Task: estimate the HSE06 hybrid DFT result for the (100) surface of ZrO2 (space group P42/nmc) (9.1 Å film).
Answer: ionization potential 6.02 eV

Task: estimate the DFT (PBEsol) result for ilmenite-type NbLiO₃ (space group R3̄, no. 148).
Answer: unit-cell edge length a 5.190 angstrom and cell length c 14.15 angstrom
When NbLiO3 (R-3) is measured, a = 5.212, c = 14.356 Å (diffraction).